DFT results

crystal; symmetry; case; theory; remark; result; lab value
Ag₃ZnAl₆; #164; neutral Al vacancy (site 1 of 3), 40-atom supercell, referenced to the pure elements; DFT (PBEsol); -; defect formation energy 1.07 eV; -
Sr₂Mg₆Sn₃; #157; neutral Sn antisite on the Mg site (10-fold site), 33-atom supercell, referenced to the pure elements; DFT (PBEsol); -; defect formation energy -0.45 eV; -
Cu2InFeSe4; I-42m; (100) surface, 8.5 Å film; DFT (PBEsol); -; "near-Fermi-level density of states (DOS, window half-width ≈ 0.2 eV) 0.554 states/eV per atom; spin polarization near EF 7.15 %; largest local spin magnetic moment μ_spin 3.116 μ_B"; -
Fe₃Co₄Pt; #139; neutral Co antisite on the Pt site, 32-site supercell; DFT-LDA; -; "near-Fermi-level density of states (DOS, window half-width ≈ 0.4 eV) 1.004 states/eV per atom; spin polarization near EF -59.37 %; total magnetic moment per cell 62.74 μ_B; largest local spin magnetic moment μ_spin 2.777 μ_B"; -
Heusler ScPd2Sn; Fm-3m; (110) surface, 9.2 Å film; r2SCAN meta-GGA; -; electron work function 4.00 eV; -
ordered Cd₀.₂₅Zn₀.₇₅Se; #8; Cu at the Cd position, 1 out of 4; HSE06 hybrid DFT; doubtful; "calculated widest band gap in the vicinity of the Fermi level 1.853 eV; total magnetic moment per cell 0.000 μ_B; largest local spin magnetic moment μ_spin 0.000 μ_B"; Cd0.25Zn0.75Se (alloy, F-43m): band gap 2.46 eV (film, 15 K, photoluminescence)
Ga₂Si₂O₇(010) slab; #14; slab thickness = 14.1 Å; BEEF-vdW; -; calculated band gap 2.86 eV; -
PtCu2Al; F-43m; (110) surface, 6.3 Å film; SOGGA; doubtful; near-Fermi-level density of states (DOS, window half-width ≈ 0.2 eV) 0.442 states/eV per atom; -
ScZr₂In₃(100) slab; #65; slab thickness = 6.6 Å; r2SCAN meta-GGA; -; E_surf 1.26 J/m²; -
ZnAlSbTe; #8; -; DFT (PBEsol); -; "Voigt–Reuss–Hill shear modulus 26.23 GPa; isotropic Young's modulus in the Voigt–Reuss–Hill (VRH) scheme 67.24 GPa; VRH Poisson's ratio 0.281; longitudinal wave velocity of the polycrystalline aggregate 4.175 km/s; transverse acoustic velocity vT in polycrystalline form 2.302 km/s; θD from elastic constants 249.6 K"; -
Ti2Ga; Cmcm; (001) surface, 11.3 Å film; HSE06 hybrid DFT; -; electron work function 4.28 eV; -
CdSe; C2; -; DFT-LDA; -; near-Fermi-level density of states (DOS, window half-width ≈ 0.4 eV) 0.056 states/eV per atom; -
NaCl-type indium monophosphide; -; Ag at the In position, 3.7% Ag doping; r2SCAN meta-GGA; doubtful; near-Fermi-level density of states (DOS, window half-width ≈ 0.4 eV) 0.388 states/eV per atom; -
MnFeAl₄; #123; -; PBEsol+DMFT; -; "largest long-lived d-shell local moment in the paramagnetic state 1.038 μ_B; max. d-shell μ_inst 2.082 μ_B"; -
Ge₃SiC(010) slab; #8; slab thickness = 3.7 Å; HSE06 hybrid DFT; doubtful: it includes the strain energy of another functional's geometry; E_surf 0.75 J/m²; -
β-cristobalite-type germanium(IV) oxide; #122; -; DFT (PBEsol); -; "threshold energy for strong absorption (10 per micrometer) 4.559 eV; R at 589 nm 7.557 %; refractive index n (λ = 589 nm) 1.758; absorption index k at 589 nm 0.000"; GeO2 (hexagonal, P3121): refractive index 1.71
Cs₂TaBrCl₃I₂; #42; -; HSE06 hybrid DFT; doubtful: a missing or small moment may come from starting with too little spin, or none; calculated band gap 0.00 eV; -
LaSnO; #129; -; DFT (PBEsol); -; near-Fermi-level density of states (DOS, window half-width ≈ 0.4 eV) 0.256 states/eV per atom; -
D019 yttrium trialuminide; -; Si at the Al position, 1 out of 18; r2SCAN meta-GGA; -; near-Fermi-level density of states (DOS, window half-width ≈ 0.4 eV) 0.260 states/eV per atom; -
Ca₂BiO₄; #227; -; PBEsol+D3(BJ); -; near-Fermi-level density of states (DOS, window half-width ≈ 0.4 eV) 0.347 states/eV per atom; -
TaNb₄VC₃; #156; B at the C position (next to 3 Nb and 3 V), 1 out of 12; TM; -; near-Fermi-level density of states (DOS, window half-width ≈ 0.4 eV) 0.512 states/eV per atom; -
Lu2Cu2In; P4/mbm; (100) surface, 10.9 Å film; r2SCAN meta-GGA; -; electron work function 3.36 eV; -
1T-hafnium(IV) telluride; #164; Ca at the Hf position, 1 out of 9; vdW-DF-C09; doubtful: it includes the strain energy of another functional's geometry; ΔE_sub -0.24 eV; -
Hf₃SnS₈; #10; nanosheet, 1-layer-thick film; HISS; -; electron affinity χ 5.43 eV; -